Calculated properties

We ran PBE+D3(BJ) on vanadous chloride (VCl2) in C2/m (biaxially strained by -3% in the (001) plane, cell otherwise fixed) and found that its magnetic moment per atom is 0.00 Bohr magnetons per atom.
When MnFe2Ga in I4/mmm (+2.25% biaxial strain in the (001) plane) is calculated with r²SCAN, the magnetic moment per atom is 0.85 Bohr magnetons per atom.
When Au1 Ni3 O4 in P4_2mc is calculated with r²SCAN, the magnetic moment per atom is 0.00 Bohr magnetons per atom.
We ran PBEsol on awaruite (FeNi3) (uniaxially strained by +0.5% along [111]) and found that its magnetic moment per atom is 1.19 Bohr magnetons per atom. In the lab, unstrained FeNi3 (Pm-3m) shows a saturation moment per atom of 1.183 μB (magnetic induction).
We ran LAK on Fe2 Pd1 Pt1 in C2/m and found that its magnetic moment per atom is 1.66 Bohr magnetons per atom.
We ran PBE on Ge1 Mo1 O4 in Cmmm and found that its magnetic moment per atom is 0.00 Bohr magnetons per atom.
We ran PBEsol on scheelite-type samarium orthoarsenate (uniaxially strained by -2.4% along [100]) and found that its magnetic moment per atom is 0.83 Bohr magnetons per atom.
We ran PBE+U on Ba2 F18 Mn7 in P-1 and found that its magnetic moment per atom is 0.18 Bohr magnetons per atom.
When Mn2GaAlGe2 in P4mm is calculated with LDA, the magnetic moment per atom is 0.54 Bohr magnetons per atom.
When Co3 Fe1 in Pm-3m is calculated with revPBE, the magnetic moment per atom is 1.89 Bohr magnetons per atom.
When Ge2 Sb1 Se5 V1 in P3m1 is calculated with LDA, the magnetic moment per atom is 0.22 Bohr magnetons per atom.
When Ba1 Mn1 Sb2 in I4/mmm (under an applied pressure of 1 GPa) is calculated with PBEsol, the magnetic moment per atom is 0.00 Bohr magnetons per atom.